{"formula": "Li2LaAgI6", "sg": "P-3m1", "xc": "PET-MAD-S 1.6 (machine-learned potential)", "atomic volume [Å³/atom]": 53.7}
{"formula": "orthorhombic WAlSe3S", "sg": "No. 38", "xc": "r2SCAN", "atomic volume [Å³/atom]": 21.8}
{"formula": "orthorhombic NbW3", "sg": "No. 71", "xc": "PBEsol", "atomic volume [Å³/atom]": 16.1}
{"formula": "Sc2MoZn5", "sg": "I4mm", "xc": "r2SCAN", "atomic volume [Å³/atom]": 16.3}
{"formula": "TiAu4", "sg": "I4/m", "case": "-0.75% uniaxial strain along [100]", "xc": "MACE-MPA-0 (machine-learned potential)", "atomic volume [Å³/atom]": 17.4}
{"formula": "MgYPdAg", "sg": "F-43m", "xc": "MS2", "atomic volume [Å³/atom]": 19.8}
{"formula": "wurtzite MgTe", "sg": "P63mc", "case": "+0.75% biaxial strain in the (0001) plane", "xc": "r2SCAN", "atomic volume [Å³/atom]": 34.0, "expt.": "unstrained MgTe (P63mc): volume 33.00 Å³/atom (diffraction)"}
{"formula": "hexagonal CrGe2", "sg": "No. 180", "xc": "HSE06", "atomic volume [Å³/atom]": 13.4}
{"formula": "hexagonal cobalt monogermanide (CoGe)", "sg": "No. 191", "xc": "HSE06", "atomic volume [Å³/atom]": 13.3}
{"formula": "trigonal CdZn2Se3", "sg": "No. 156", "case": "at 1.5 GPa", "xc": "PBEsol", "atomic volume [Å³/atom]": 23.6}
{"formula": "tetragonal indium(III) arsenide (InAs)", "sg": "No. 129", "xc": "rev-vdW-DF2", "atomic volume [Å³/atom]": 24.8, "expt.": "InAs (F-43m): volume 27.79 Å³/atom (diffraction)"}
{"formula": "Zr2Nb2VN5", "sg": "P3m1", "xc": "MS-PBEl", "atomic volume [Å³/atom]": 11.0}
{"formula": "rhombohedral In5NP2As2", "sg": "No. 160", "xc": "PET-MAD-S 1.6+D3(BJ) (machine-learned potential)", "atomic volume [Å³/atom]": 24.2}
{"formula": "tetragonal NaAgCdGeSe4", "sg": "No. 82", "case": "+0.5% uniaxial strain along [100]", "xc": "PET-MAD-S 1.6 (machine-learned potential)", "atomic volume [Å³/atom]": 27.3}
{"formula": "sphalerite-type cadmium selenide", "case": "+1% uniaxial strain along [110]", "xc": "WC", "atomic volume [Å³/atom]": 28.1, "expt.": "unstrained CdSe (P63mc): volume 28.05 Å³/atom (diffraction)"}
{"formula": "Sn6S3TeSe2", "sg": "Cm", "xc": "PBEsol", "atomic volume [Å³/atom]": 25.7}
{"formula": "monoclinic ordered Ga0.5Al0.5BSb2", "sg": "No. 8", "xc": "PBEsol", "atomic volume [Å³/atom]": 22.8}
{"formula": "orthorhombic Rh2Ni3", "sg": "No. 71", "xc": "HSE03", "remark": "doubtful: the cell isn't fully relaxed", "atomic volume [Å³/atom]": 12.5}
{"formula": "trigonal Tl2AgRhH6", "sg": "No. 164", "xc": "PET-OMAD-S (machine-learned potential)", "atomic volume [Å³/atom]": 13.3}
{"formula": "tetragonal CaRh2GaGe", "sg": "No. 107", "xc": "r²SCAN+D3(BJ)", "atomic volume [Å³/atom]": 17.7}
{"formula": "trigonal ordered Mg0.5Zn0.5O", "sg": "No. 156", "case": "+3% uniaxial strain along [0001]", "xc": "vdW-DF-cx", "atomic volume [Å³/atom]": 12.2}
{"formula": "monoclinic HfZrN2Se", "sg": "No. 12", "xc": "r2SCAN", "atomic volume [Å³/atom]": 15.2}
{"formula": "monoclinic K2SrCd2S4", "sg": "No. 12", "xc": "HSE06", "atomic volume [Å³/atom]": 28.0}
{"formula": "Cs2NaInBr2Cl4", "sg": "I4/mmm", "xc": "LDA", "atomic volume [Å³/atom]": 28.9}